formula & space group & case & functional & remark & result & measured \\
\hline
Mo$_3$Te$_8$Ti & Pmm2, orthorhombic & neutral Ti-on-Mo antisite (site 2 of 3), 24 atoms per supercell & rVV10 & - & electronic density of states near the Fermi level (within about 0.4 eV) 0.742 states/eV per atom & - \\
As$_2$BaFeMn & I-4m2, tetragonal & (100) facet, 7.9 Å slab & r2SCAN & - & average nearest-neighbor distance 2.597 Å; vertical distance between the film's topmost and bottommost nuclei 6.794 Å; shortest nearest-neighbor distance 2.341 Å & - \\
Ga$_6$HfZr & P4/mmm, tetragonal & neutral Ga vacancy (next to 8 Ga, 2 Hf and 2 Zr), 32 atoms per supercell & r2SCAN & - & electronic density of states near the Fermi level (within about 0.4 eV) 0.346 states/eV per atom & - \\
HfSe$_4$Te & C2/m, monoclinic & sheet, number of layers: 2 & rVV10 & doubtful & CBM effective mass 0.14 m₀ & - \\
CoGa$_2$Zr & Cmcm, orthorhombic & - & r2SCAN & - & electronic density of states near the Fermi level (within about 0.4 eV) 0.541 states/eV per atom & - \\
AsIn$_3$SSe$_2$ & Pmn2$_1$, orthorhombic & (100) facet, 10.3 Å slab & HISS & - & calculated E$_{gap}$ 2.2 eV & - \\
Mg2PbS3 & P-3m1 & - & r2SCAN & - & average volume per atom 21 Å³ per atom & - \\
ζ′-Au$_5$Sn & - & Pb replacing Sn, site fraction 1/4 & HSE06 & - & electronic density of states near the Fermi level (within about 0.4 eV) 0.222 states/eV per atom & - \\
GeSi$_3$Ti$_4$ & P2/m, monoclinic & - & PBEsol & - & ΔH$_f$ -0.6 eV/atom & - \\
Rb4Hg2O & C2/m & - & r2SCAN & - & ΔH$_f$ -0.6 eV/atom & - \\
Na2Li2PtO4 & Cm & - & r2SCAN & - & density ρ 4.968 g cm⁻³; average nearest-neighbor distance 1.990 Å; a-axis length 9.855 Å; unit cell dimension b 4.378 Å; c lattice constant 6.916 Å; conventional-cell β 134.4 ° & - \\
Ir$_2$Pt & P-3m1, trigonal & Pd replacing Pt, site fraction 1/9 & HSE06 & - & electronic density of states near the Fermi level (within about 0.4 eV) 0.835 states/eV per atom & - \\
Fe10O11 & P-1 & Os substituting for Fe (site 3 of 5), 1 in 20 & HSE06 & not the ground state; doubtful: it includes the strain energy of another functional's geometry & substitution energy 3.7 eV & - \\
Al$_2$CaCu$_4$Hf & P-6m2, hexagonal & neutral Hf vacancy, supercell size: 32 atoms, reference: pure elements & HSE06 & doubtful: it includes the strain energy of another functional's geometry & formation enthalpy 2.2 eV & - \\
AuBaMg$_2$ & R3m, rhombohedral & Pd replacing Au, site fraction 1/8 & r2SCAN & - & substitution energy 0.2 eV & - \\
Lu2GeSiO7 & Cm & neutral Lu vacancy, 33-atom cell & r2SCAN & doubtful & total magnetization of the cell 1 μ_B; maximum local spin moment 0.597 μ_B & - \\
Ca$_6$OSn$_2$ & Fm-3m, cubic & - & r2SCAN & - & average volume per atom 26 Å³ per atom & - \\
Mg4HfAg5 & P4/mmm & (101) surface, 12.5 Å film & mBEEF & doubtful: it includes the strain energy of another functional's geometry & surface energy per unit area 1.2 J m-2 & - \\
Ti3Zn2N & P4132 & (001) surface, 5.1 Å film & LDA & doubtful: it includes the strain energy of another functional's geometry & surface energy per unit area 2.5 J m-2 & - \\
BrCs$_4$H$_3$ & Pmmm, orthorhombic & - & rMS-RPBEl & doubtful & CBM effective mass 0.66 m₀ & - \\
Au$_5$Ge$_3$Sr$_4$ & Cm, monoclinic & Zn replacing Au (site 4 of 5), site fraction 1/15 & SOGGA & doubtful: it includes the strain energy of another functional's geometry & substitution energy 0.4 eV & - \\
MgTe & P4$_2$/mnm, tetragonal & (100) facet, 11.6 Å slab & r2SCAN & - & VBM depth below vacuum 6.4 eV & - \\
Ca4FeMnNiC5 & Cm & - & PBEsol & - & calculated E$_{gap}$ 0.0 eV & - \\
gamma-Ni$_2$O$_4$Si & - & - & RS-DDH & - & calculated width of the largest electronic gap close to E$_F$ 4.213 eV; calculated gap between the highest occupied and lowest unoccupied levels 4.213 eV; maximum local spin moment 1.692 μ_B & Ni2O4Si (Pnma): ordered moment = 2.03 μB (for Ni, 2 K, neutron powder diffraction) \\